Calculated properties

| Formula | Space group | Case | Method | Remark | Result | experiment |
|---|---|---|---|---|---|---|
| Ga₃InN₂As₂ | R3m, No. 160 | - | HISS | - | DOS near EF (about ±0.2 eV) 0.059 states/eV per atom | - |
| Co4Ge | I4/m | - | r²SCAN | - | net spin moment 1.33 μB/atom | - |
| NbRu₂Zr₃N₆ | P3m1, No. 156 | - | r²SCAN | - | atomic volume 11.0 Å³ per atom | - |
| In₄B₂As₃Sb₃ | P3m1, No. 156 | - | PBEsol | - | VRH shear modulus G 15.29 GPa; VRH-averaged elastic modulus E 41.87 GPa; C11 61.01 GPa; C12 45.20 GPa; C13 40.22 GPa; C33 125.1 GPa | - |
| SnPdSb₂ | Cmmm, No. 65 | - | r²SCAN | without LO-TO splitting | top zone-centre optical mode 176 1/cm | - |
| orthorhombic CdP₂ | - | biaxially strained by +2.4% in the (001) plane | optB86b-vdW | - | calculated Eg^dir 1.716 eV | unstrained CdP2 (P43212): band gap 2.02 eV (single crystal, 293 K) |
| Ru₃Ta₂Y | P4/mmm, No. 123 | - | optB88-vdW | doubtful: it includes the strain energy of another functional's geometry | formation energy from the elements -0.44 eV/atom | - |
| chalcopyrite MgSiP₂ | - | [100], [001] shear strain component = +0.75% | MACE-MPA-0 (machine-learned potential) | - | energy difference ΔE with respect to the unstrained lattice 0.169 meV per atom; shear stress τ 0.344 GPa | - |